We ran EAM (force field) on Co3Cu (space group P-6m2) and found that its cell volume per atom is 11 A^3/atom.

Experiment gives FeSb2 (Pnnm) a volume of 20.32 Å³/atom (diffraction). We ran DFT-PBEsol on FeSb<sub>2</sub> (space group Pnnm) and found that its cell volume per atom is 19 A^3/atom.

When Sr<sub>3</sub>Ta<sub>2</sub>O<sub>8</sub> (space group R-3m) is calculated with SevenNet-0 (machine-learned potential), the cell volume per atom is 16 A^3/atom.

We ran DFT (LDA) on Ca2SnTe3 (space group Immm) and found that its cell volume per atom is 31 A^3/atom.

We ran DFT (r2SCAN) on SnGe<sub>2</sub>SiS<sub>8</sub> (space group P-4) and found that its cell volume per atom is 25 A^3/atom.

When ZrWMoS<sub>6</sub> (space group Cm) is calculated with rVV10, the cell volume per atom is 20 A^3/atom.

In the lab, TiCo3 (Pm-3m) shows a volume of 11.80 Å³/atom (diffraction). We ran OFR2 on gamma′-TiCo<sub>3</sub> and found that its cell volume per atom is 11 A^3/atom.

We ran r2SCAN+rVV10 on SrN (space group C2/m) and found that its cell volume per atom is 21 A^3/atom.

When PtCu3 (space group I4/mmm) is calculated with DFT-PBEsol, the cell volume per atom is 12 A^3/atom.

When ZrCo<sub>2</sub>P<sub>2</sub> (space group P-3m1) is calculated with SevenNet-l3i5 (machine-learned potential), the cell volume per atom is 14 A^3/atom.

We ran DFT (r2SCAN) on In4AlP2Sb3 (space group Imm2) and found that its cell volume per atom is 30 A^3/atom.

We ran DFT (r2SCAN) on CrMoRu6 (space group P-6m2) and found that its cell volume per atom is 14 A^3/atom.